First-principles data

Be$_6$CdHgTe$_8$ [F-43m] / r2SCAN-L / onset of strong absorption (10 per μm) 2.819 eV / reflectance at 589 nm 27.11 % / refractive index at 589 nm 3.168 / extinction coefficient at 589 nm 0.112 / refractive index at 193 nm 1.384 / extinction coefficient at 193 nm 2.557
C$_{10}$H$_8$N$_6$ [P2$_1$] / HSE06+D3 / lattice constant a 5.498 Å / lattice constant b 8.990 Å / lattice constant c 10.23 Å / density 1.397 g/cm³ / mean distance to the nearest neighbour 1.162 Å / β of the conventional cell 93.69 ° [experimental value: a = 5.541, b = 8.931, c = 10.292 Å (single crystal, 172 K, single-crystal X-ray diffraction, on the paper's own axes)]
CaV$_3$O$_8$ [C2/m] / optB88-vdW / magnetic moment 0.08 μB/atom
CuSbTe$_3$ [Cmc2$_1$] / PBEsol / density 6.261 g/cm³ / mean distance to the nearest neighbour 2.676 Å / lattice constant a 4.303 Å / lattice constant b 19.27 Å / lattice constant c 7.271 Å / mean distance from the Sb site to its 6 nearest neighbours 3.078 Å
Ta$_2$Co$_3$NiSi$_4$ [P-4m2], constrained to the Hf$_2$Co$_3$NiSi$_4$ lattice / PBEsol / mean distance to the nearest neighbour 2.349 Å / mean distance from the Ta site to its 16 nearest neighbours 2.936 Å
Ti$_2$ZrC [P6$_3$/mmc] / HSE06 / bulk modulus 134 GPa
La$_2$CoGa$_8$ [P4/mmm], +1% [100] uniaxial strain / r2SCAN / computed band gap 0.00 eV
Zr6CuSn [Pm-3], +2% uniaxial strain along [111], other dimensions held / SevenNet-l3i5 (machine-learned potential) / energy relative to the unstrained cell 3.256 meV/atom / uniaxial stress, positive in tension 2.415 GPa
SrCu2GeS4 [I-42m] / HSE06 / computed band gap 1.84 eV [experimental value: SrCu2GeS4 (trigonal): band gap = 2.8 eV]
Sr$_2$LiAgIn$_4$Si$_2$ [Amm2] / PET-OMat-S (machine-learned potential) / lowest optical phonon at the zone centre (negative if imaginary) 54.44 cm⁻¹
TaTi$_5$C$_4$ [P3m1] / r2SCAN / formation energy -0.80 eV/atom
Sr$_2$FeZnO$_6$ [Fm-3m], pressurized to 3 GPa / r2SCAN / magnetic moment 0.40 μB/atom
Cu$_2$MnGeS$_4$ [I-42m] / SCAN / magnetic moment 0.62 μB/atom
21H-silicon carbide, -1.5% equibiaxial strain in (0001) / PBEsol / computed smallest direct gap 2.592 eV [experimental value: unstrained SiC (3C, F-43m): smallest direct gap = 6.0 eV (298 K)]
Ga4AlBAs6 [P3m1], on the lattice of Ga4AlBP6 / PET-OMat-S (machine-learned potential) / elastic constant C44 30.89 GPa / Poisson's ratio (Hill average) 0.350 / longitudinal speed of sound in a polycrystal 5.621 km/s / transverse speed of sound in a polycrystal 2.696 km/s / elastic Debye temperature 336.6 K
MnIr$_2$Ge [Fm-3m], constrained to the ZnIr$_2$Ge lattice / TM / density of states within about 0.2 eV of the Fermi level 0.364 states/eV per atom / mean Fermi velocity 4.373 10⁵ m/s / spin polarisation near the Fermi level 73.00 % / largest spin moment on one atom 3.640 μB